Computed values

Crystal, Symmetry, Case, Functional, Remark, Highest optical phonon frequency at Γ [cm-1], measured
ZrTi3O8, "P2, no. 3", at 15 GPa, GGA-PBEsol, without LO-TO splitting, 812, -
cubic zirconium(IV) oxide, -, -, DFT-LDA, without LO-TO splitting, 581, "ZrO2 (monoclinic, P21/c): highest zone-centre phonon 757 cm⁻¹ (highest Raman-active mode, Raman spectroscopy)"
LiAgCl2, "R3m, no. 160", -, PET-OMat-S+D3(BJ) (machine-learned potential), without LO-TO splitting, 368, -
hexagonal lanthanum oxysulphide, -, +1.5% biaxial strain in the (0001) plane, RPBE, without LO-TO splitting, 393, -
CdI2-type stannic selenide, -, -, PET-OMat-S+D3(BJ) (machine-learned potential), without LO-TO splitting, 247, -
Au4In7Sn, P-43m, -, DFT-LDA, without LO-TO splitting, 168, -
ScCu2InO4, "P-3m1, no. 164", -, r²SCAN, without LO-TO splitting, 737, -
Ba2HfO4, "I4/mmm, no. 139", at 8 GPa, GGA-PBE, without LO-TO splitting, 578, -
SnGeSiN4, Pm, -, PET-OMAD-S (machine-learned potential), without LO-TO splitting, 958, -
InAl2GaS6, "R3, no. 146", -, MACE-MPA-0 (machine-learned potential), without LO-TO splitting, 340, -
In2B3P5, "Imm2, no. 44", -, PET-OMAD-S (machine-learned potential), without LO-TO splitting, 686, -
MgZnNF, "P-6m2, no. 187", -2% biaxial strain in the (0001) plane, GGA-PBEsol, without LO-TO splitting, 479, -
MgCd2SSe2, Imm2, -1.2% biaxial strain in the (001) plane, DFT-LDA, doubtful; without LO-TO splitting, 357, -
CuAuO2, "P-3m1, no. 164", -, MACE-MPA-0 (machine-learned potential), without LO-TO splitting, 436, -
Au4InBi, "R3, no. 146", +3% uniaxial strain along [0001], PET-MAD-S 1.6 (machine-learned potential), without LO-TO splitting, 160, -
Pb3HfTi2O9, Cm, -, DFT-LDA, without LO-TO splitting, 830, -
zinc-blende GaN, F-43m, -, PBE+D3, without LO-TO splitting, 530, highest zone-centre phonon 552 cm⁻¹
In2PAs, "P-4m2, no. 115", +4.5% shear strain between [001] and [100], GGA-PBE, without LO-TO splitting, 287, -
Sc3YAlN5, "R3m, no. 160", -, PET-MAD-S 1.6 (machine-learned potential), without LO-TO splitting, 697, -
HfTiNi2Sn2, Pmn21, +1.5% biaxial strain in the (100) plane, PET-MAD-S 1.6 (machine-learned potential), without LO-TO splitting, 249, -
L12 LuAl3, -, -1% biaxial strain in the (001) plane, GGA-PBE, without LO-TO splitting, 279, -
In2TeO, Ama2, -, MACE-MPA-0 (machine-learned potential), doubtful: it relaxed to a cell whose proportions differ from the given one's by over 8%; without LO-TO splitting, 490, -
CoCu3Al8, C2, -, MACE-MPA-0 (machine-learned potential), without LO-TO splitting, 333, -
SnWS2Se2, P3m1, -, r2SCAN+rVV10, without LO-TO splitting, 365, -
GaAlP2, "P3m1, no. 156", -, GFN1-xTB (tight binding), without LO-TO splitting, 393, -
SnSi5, I-4m2, -, GFN1-xTB (tight binding), without LO-TO splitting, 454, -
SnGeO3, "R32, no. 155", -, MACE-MPA-0+D3(BJ) (machine-learned potential), without LO-TO splitting, 566, -
wurtzite gallium monoarsenide, "P6_3mc, no. 186", +2% biaxial strain in the (10-10) plane, Tersoff (force field), without LO-TO splitting, 338, "GaAs (P63mc): highest zone-centre phonon 267 cm⁻¹ (nanostructure, Raman scattering at room temperature)"
ReO3-type tungstia, -, +1% biaxial strain in the (001) plane, GGA-PBEsol, without LO-TO splitting, 560, -
tetragonal SrSnO3, I4/mcm, -, GGA-PBEsol, without LO-TO splitting, 740, -
α-elemental tin, -, -, DFT-LDA, without LO-TO splitting, 189, "Sn (alpha-Sn, diamond structure, Fd-3m): highest zone-centre phonon 197 cm⁻¹ (film, Raman spectroscopy)"
SnSiO4, "C2, no. 5", -, MACE-MPA-0 (machine-learned potential), without LO-TO splitting, 1106, -